{"compound": "Mg2Zn4SSe2Te3", "space_group": "Pm", "method": "HSE", "remark": "doubtful: it includes the strain energy of another functional's geometry", "ΔH_mix relative to Zn6SSe2Te3 (Pm) and Mg6SSe2Te3 (Pm) [meV atom⁻¹]": 12.90}
{"compound": "SrAgZn2Ga", "space_group": "Imm2", "method": "PET-OMAD-S (machine-learned potential)", "remark": "without LO-TO splitting", "highest-frequency Γ mode without LO–TO splitting [cm-1]": 186}
{"compound": "intermetallic BaMg2Cu2", "space_group": "I4/mmm", "system": "-0.75% [001] uniaxial strain", "method": "r²SCAN", "average DOS within approximately ±0.2 eV of the Fermi level [states/eV per atom]": 0.547}
{"compound": "argyrodite Li6PO5Br", "system": "keeping the Li6PO5Cl lattice", "method": "BLYP", "average high-frequency dielectric constant": 2.799, "direction-averaged n(0)": 1.673, "n_e − n_o": 0.000}
{"compound": "HfSnPtSe5S", "space_group": "P1", "method": "r²SCAN", "remark": "doubtful: it includes the strain energy of another functional's geometry", "E_form [eV/atom]": -0.78}
{"compound": "HgZn3SeS3", "space_group": "Pmm2", "method": "LAK", "remark": "doubtful: it includes the strain energy of another functional's geometry", "E_form [eV/atom]": -0.79}
{"compound": "intermetallic MoIr", "space_group": "P4/mmm", "method": "vdW-DF2", "remark": "without LO-TO splitting", "highest-frequency Γ mode without LO–TO splitting [cm-1]": 143}
{"compound": "Y3Sc2InN6", "space_group": "C2/m", "system": "+3.6% uniaxial strain along [010]", "method": "AM05", "calculated smallest direct gap [eV]": 0.582}
{"compound": "RbIrS2 (rubidium iridium sulfide)", "space_group": "R-3m", "method": "PBEsol on HSE06 bands with spin–orbit coupling", "electron mobility (directional average, 300 K) [cm²/(V s)]": 115.4, "ab-plane electron mobility μ_e at T = 300 K [cm²/(V s)]": 143.5, "c-axis electron mobility at 300 K [cm²/(V s)]": 59.12, "μ_h (300 K, directional average) [cm²/(V s)]": 20.12, "μ_h in the basal plane at 300 K [cm²/(V s)]": 25.89, "μ_h along c at 300 K [cm²/(V s)]": 8.586}
{"compound": "ScAgSe2 (scandium silver selenide)", "space_group": "R3m", "system": "ε = +3% along [0001], all other strain components zero", "method": "r²SCAN", "remark": "without LO-TO splitting", "highest-frequency Γ mode without LO–TO splitting [cm-1]": 275}
{"compound": "Ag2Te2Se", "space_group": "C2/m", "system": "under +3.6% shear between [100] and [010]", "method": "GGA-PBEsol", "remark": "without LO-TO splitting", "highest-frequency Γ mode without LO–TO splitting [cm-1]": 168}
{"compound": "Be3ZnSe4 (beryllium zinc selenide)", "space_group": "P-43m", "method": "WC", "calculated E_g [eV]": 2.59}
{"compound": "D022 TaNi3", "space_group": "I4/mmm", "system": "under biaxial strain of -3.6% in the (001) plane, other dimensions fixed", "method": "PET-OMat-S (machine-learned potential)", "lowest ω_opt(Γ) (< 0 if imaginary) [cm-1]": 172.0}
{"compound": "Al4NP2As", "space_group": "Pm", "method": "HSE", "effective mass of electrons [m_0]": 0.19}
{"compound": "NaSnN (sodium tin nitride)", "space_group": "P63mc", "method": "HSE06+D3(BJ)", "calculated E_g [eV]": 1.86}
{"compound": "LaBiAl2O6 (lanthanum bismuth aluminum oxide)", "space_group": "I4mm", "method": "GW (G0W0 from HSE06)", "calculated E_g [eV]": 4.62}
{"compound": "NaAlSe2", "space_group": "I4/mcm", "experiment": "a = 7.76, c = 6.16 Å (diffraction cell quoted from ICSD 44704)", "method": "r²SCAN", "cell parameter a [Å]": 7.638, "unit-cell parameter c [Å]": 6.338, "ρ_calc [g/cm^3]": 3.735, "mean NN distance [Å]": 2.600, "mean interatomic distance between aluminum and its 4 nearest neighbouring atoms [Å]": 2.410}
{"compound": "SnSe2 (tin selenide)", "space_group": "R-3m", "system": "P = 6 GPa", "method": "r2SCAN+rVV10", "volumetric change [%]": -12.68}
{"compound": "AlVO4 (aluminum vanadium oxide)", "space_group": "Cmcm", "method": "PBEsol+U", "direction-averaged hole mass m_h (harmonic mean) [m_0]": 1.843}
{"compound": "alpha-Li2O", "experiment": "band gap = 8.0 eV (single crystal)", "method": "GW (G0W0 from PBE)", "calculated E_g [eV]": 7.34}
{"compound": "intermetallic RuAl2", "space_group": "Fm-3m", "method": "GGA-PBEsol", "average DOS within approximately ±0.2 eV of the Fermi level [states/eV per atom]": 0.411, "mean carrier speed at the Fermi energy [10⁵ m/s]": 7.604}
{"compound": "thortveitite-type In2Ge2O7", "space_group": "C2/m", "system": "under biaxial strain of +1.5% in the (001) plane, other dimensions fixed", "experiment": "unstrained In2Ge2O7 (C2/m): band gap = 4.43 eV", "method": "GGA-PBEsol", "calculated E_g [eV]": 1.73}
{"compound": "IrGe2 (iridium germanide)", "space_group": "Pnnm", "method": "HSE", "lowest ω_opt(Γ) (< 0 if imaginary) [cm-1]": 66.90}
{"compound": "ZrS2 (zirconium sulfide)", "space_group": "R-3m", "system": "biaxially strained by -3% in the (0001) plane", "experiment": "unstrained ZrS2 (phase not stated): band gap = 1.68 eV (indirect)", "method": "r2SCAN0", "calculated E_g [eV]": 2.22}